{"formula": "V2(CN2)N2", "sg": "Cmc21", "case": "double counting: fixed, bands: r2scan, kelvin: 600", "xc": "r²SCAN+DMFT at 600 K with a fixed double counting, paramagnetic", "paramagnetic DMFT band gap [eV]": 0.0, "maximum persistent local magnetic moment along one axis in the paramagnetic state (DMFT) [μ_B]": 0.48, "largest instantaneous local magnetic moment along one axis from DMFT [μ_B]": 1.68}
{"formula": "Zr4W4Re5", "sg": "C2/m, No. 12", "xc": "r2SCAN", "bulk elastic modulus [GPa]": 255}
{"formula": "Co2VO5", "sg": "C2/c, No. 15", "xc": "HSE06", "mean altermagnetic spin-splitting energy calculated with the HSE06 hybrid functional [eV]": 0.090}
{"formula": "BaIn2BiSb", "sg": "R-3m, No. 166", "case": "(01-15) face", "xc": "r²SCAN+rVV10", "specific surface energy [J/m²]": 0.5}
{"formula": "Ca2Mg3CdNiS7", "sg": "R3m, No. 160", "xc": "r2SCAN", "largest local moment [μ_B]": 1.47, "μ_0M_s [T]": 0.00, "min(E_non-FM) − EFM [meV per magnetic atom]": -14}
{"formula": "TiCr2Ir3", "sg": "P2/c, No. 13", "xc": "r2SCAN", "largest local moment [μ_B]": 2.67, "μ_0M_s [T]": 0.00, "absolute value of the spin polarization at EF [%]": 0.00, "min(E_non-FM) − EFM [meV per magnetic atom]": -233}
{"formula": "Ca2CuIn", "sg": "Amm2, No. 38", "xc": "r2SCAN", "D_calc [g/cc]": 4.07, "energy relative to the most stable decomposition products [meV/atom]": 50, "cohesive energy [eV/atom]": 2.94, "DOS at EF [per eV per atom]": 0.51}
{"formula": "SrAu5Al2As", "sg": "Pmn21, No. 31", "xc": "r2SCAN", "average volume per atom [Å³/atom]": 20}
{"formula": "Fe6CoPt2", "sg": "I4/mmm, No. 139", "xc": "r2SCAN", "average volume per atom [Å³/atom]": 13}
{"formula": "Cr2V3S4", "sg": "Cm, No. 8", "xc": "r2SCAN", "D_calc [g/cc]": 4.45, "energy relative to the most stable decomposition products [meV/atom]": 170, "cohesive energy [eV/atom]": 4.56, "DOS at EF [per eV per atom]": 0.37}
{"formula": "NaOH", "sg": "Pbcm, No. 57", "xc": "the RPA on the volume (on PBEsol's orbitals)", "V0 (RPA) [Å³/atom]": 9.66, "experiment": "NaOH (P21/m): volume 10.98 Å³/atom (diffraction)"}
{"formula": "GaSi3", "sg": "R-3m, No. 166", "xc": "r2SCAN", "average volume per atom [Å³/atom]": 21}
{"formula": "Li2MgHfO4", "sg": "I-4m2, No. 119", "xc": "r2SCAN", "average volume per atom [Å³/atom]": 10}
{"formula": "In2AlAsP2", "sg": "C2", "xc": "r²SCAN+rVV10", "D_calc [g/cc]": 4.46, "energy relative to the most stable decomposition products [meV/atom]": 34, "cohesive energy [eV/atom]": 3.65}
{"formula": "ordered CuTe0.2S0.8", "sg": "P-3m1, No. 164", "xc": "r²SCAN+rVV10", "average volume per atom [Å³/atom]": 18}
{"formula": "Sc2Te2S", "sg": "C2/m, No. 12", "xc": "r²SCAN+rVV10", "D_calc [g/cc]": 4.74, "energy relative to the most stable decomposition products [meV/atom]": 26, "cohesive energy [eV/atom]": 4.98}
{"formula": "Ba3Ni2O6", "sg": "I4/mmm, No. 139", "xc": "r2SCAN", "average volume per atom [Å³/atom]": 15}
{"formula": "MnFe4SiB2", "sg": "I4/mcm, No. 140", "case": "j: 0.6, double counting: fixed, bands: r2scan, kelvin: 600", "xc": "r²SCAN+DMFT at 600 K with J = 0.6 eV and a fixed double counting, paramagnetic", "paramagnetic DMFT band gap [eV]": 0.0, "maximum persistent local magnetic moment along one axis in the paramagnetic state (DMFT) [μ_B]": 0.90, "largest instantaneous local magnetic moment along one axis from DMFT [μ_B]": 2.02}
{"formula": "Ta2Fe6C", "sg": "I4/mmm", "xc": "r²SCAN with spin-orbit coupling in second variation", "orbital magnetic moment of the most magnetic atom (r2SCAN) [μ_B]": 0.054}
{"formula": "Mo5B3", "sg": "I4/mcm, No. 140", "case": "(1 0 2) face", "xc": "r2SCAN", "work function φ [eV]": 4.4}
{"formula": "AlGe5", "sg": "P-1, No. 2", "xc": "r2SCAN", "magnetic moment [μB per atom]": 0.0}
{"formula": "Mg6Ni3Fe2O12", "sg": "C2/m, No. 12", "xc": "r²SCAN+U", "D_calc [g/cc]": 4.71, "energy relative to the most stable decomposition products [meV/atom]": 42}
{"formula": "PdSiS3", "sg": "Pmma", "xc": "HSE06", "theoretical minimum direct band gap [eV]": 2.23}
{"formula": "ScBeCH", "sg": "P63mc, No. 186", "case": "(10-10) face", "xc": "r2SCAN", "valence band maximum below the vacuum level [eV]": 3.8}